Computed values

r²SCAN gives Tb2MgGa2 (P4/mbm) a V/N of 23.4 Å³/atom. LDA gives ZrGe2O6 (Pbcn) a V/N of 9.7 Å³/atom. r²SCAN+rVV10 gives K2In2Sb3 (P2_1/c) a V/N of 34.7 Å³/atom. Experiment gives K2In2Sb3 (P21/c) a volume of 34.58 Å³/atom (diffraction). r²SCAN+rVV10 gives BaMgBiF (P4/nmm) a V/N of 26.4 Å³/atom.